First-principles data

compound	space group	system	theory	remark	result	lab value
InCuNiTi	F-43m	-	RPA@r2SCAN	-	formation energy -0.3 eV per atom	-
Ga2SrO4	P21	-	r2SCAN+D4	-	mean electronic relative permittivity 3.168; long-wavelength refractive index (mean over directions) 1.780	-
AlGaSrS4	P4/nbm	-	DFT-PBEsol	-	volume 23 Å³ per atom	-
PbCaBa2Te4	P2/m	-	DFT (LDA)	-	volume 36 Å³ per atom	-
Cu3WMg2	P4/mmm	-	DFT-PBEsol	-	lowest optical phonon at the zone centre (negative if imaginary) 89.79 cm⁻¹	-
SeO2	C2/c	-	HSE06+D3(BJ)	doubtful: it relaxed to a cell whose proportions differ from the given one's by over 8%; without LO-TO splitting	highest zone-center phonon frequency 795 cm⁻¹	-
alpha-quartz SiO2	-	4.5 GPa	DFT (LDA)	-	volume 11 Å³ per atom	SiO2 (P3221) at ambient pressure: volume 13.03 Å³/atom (diffraction)
AuK2As	Cmcm	-	r2SCAN+rVV10	-	formation energy -0.6 eV per atom	-
Na3Fr2I2Cl3	Cm	-	DFT-PBEsol	-	volume 36 Å³ per atom	-
Sr5BaSSe3Te2	Cm	-1.6% [100] uniaxial strain	DFT-PBEsol	without LO-TO splitting	highest zone-center phonon frequency 188 cm⁻¹	-
TlZnCsF4	I4mm	+3% [001] uniaxial strain	DFT-r2SCAN	-	energy relative to the unstrained cell 1.638 meV/atom; uniaxial stress, positive in tension 0.919 GPa	-
Sc2SbBi	P63/mmc	1.5 GPa	DFT (LDA)	-	density of states within about 0.2 eV of the Fermi level 0.243 states/eV per atom	-
Pb3Zr2SnO9	P3m1	on the lattice of Pb3Zr2TiO9	DFT-HSE06	-	computed smallest direct gap 4.147 eV	-
Ti2Se	P63/mmc	-	OFR2	-	volume 17 Å³ per atom	Ti2Se (Pnnm): volume 16.46 Å³/atom (diffraction)
IrCrTa2	P4/mmm	-3.6% equibiaxial strain in (001)	DFT-r2SCAN	-	density of states within about 0.2 eV of the Fermi level 0.566 states/eV per atom; mean Fermi velocity 3.673 10⁵ m/s; energy relative to the unstrained cell 31.25 meV/atom; mean in-plane stress, positive in tension -10.15 GPa	-
InGa4N5	Immm	-	DFT-HSE06	-	volume 10 Å³ per atom	-
LuYLi6As4	C2/m	-	DFT-PBEsol	-	transverse speed of sound in a polycrystal 3.149 km/s; elastic Debye temperature 403.8 K	-
MnSiO3	R-3	-	DFT-PBEsol	doubtful	hole mass (harmonic mean over directions) 4.003 m_e	-
KGeSb	P63mc	-	r2SCAN-L	-	mean electron effective mass 0.09 electron masses	-
Zn2AgCu3Y	Fmm2	-	DFT-PBEsol	-	volume 15 Å³ per atom	-
Li2ScTlS2Se2	P1	-0.75% uniaxial strain along [010]	evGW0@r2SCAN	-	computed band gap 3.3 eV	-
Hf2Ge	I4/mcm	+0.5% uniaxial strain along [110]	OFR2	-	density of states within about 0.2 eV of the Fermi level 0.358 states/eV per atom; energy relative to the unstrained cell 0.330 meV/atom; uniaxial stress, positive in tension 1.091 GPa	-
K3HF2	Immm	-	SevenNet-0 (machine-learned potential)	-	volume 21 Å³ per atom	-
Ga4LaBa	P6/mmm	-	PET-OMat-S (machine-learned potential)	without LO-TO splitting	highest zone-center phonon frequency 211 cm⁻¹	-
CaSnO3	R-3	-	LDA (VWN)	-	computed band gap 3.1 eV	band gap 4.4 eV (powder, optical absorption)
cubic SnO2	Pa-3	+1.5% shear deformation between [110] and [001]	PET-MAD-S 1.6 (machine-learned potential)	-	lowest optical phonon at the zone centre (negative if imaginary) 105.0 cm⁻¹	-
Ga2Al2SrBaO8	P-3	-	DFT-r2SCAN	-	mean electron effective mass 0.40 electron masses	-
AgCd2AlTe4	I-42m	+3% biaxial strain in the (001) plane, other dimensions held	PET-OMAD-S (machine-learned potential)	-	energy relative to the unstrained cell 15.78 meV/atom; mean in-plane stress, positive in tension 2.441 GPa	-
Ni2B	I4/mcm	+1.2% [001] uniaxial strain	OFR2	-	density of states within about 0.2 eV of the Fermi level 0.593 states/eV per atom; energy relative to the unstrained cell 1.000 meV/atom; uniaxial stress, positive in tension 3.404 GPa	-
PbCa4Te5	I4/mmm	-	DFT-PBEsol	-	elastic constant C13 12.48 GPa; elastic constant C33 99.01 GPa; elastic constant C44 16.17 GPa; Poisson's ratio (Hill average) 0.251; longitudinal speed of sound in a polycrystal 3.768 km/s; transverse speed of sound in a polycrystal 2.174 km/s	-
BaSiO3	R-3m	(11-20) in-plane biaxial strain of +2.4%, no out-of-plane cell relaxation	DFT-r2SCAN	without LO-TO splitting	highest zone-center phonon frequency 762 cm⁻¹	-
Cd2Ti	P4/nmm	-	DFT-PBEsol	-	shear modulus (Hill average) 26.60 GPa; Young's modulus (Hill average) 72.08 GPa; elastic constant C11 167.9 GPa; elastic constant C12 31.20 GPa; elastic constant C13 56.97 GPa; elastic constant C33 121.8 GPa	-